First-principles data

r2SCANh predicts that B2O3 (P32) has a V/N of 7.2 Å3/atom. In the lab, B2O3 (P3121) shows a volume of 9.05 Å³/atom (diffraction).

r2SCAN+rVV10 gives rhombohedral Sn2RuSe6 (R-3, #148) a V/N of 25.2 Å3/atom.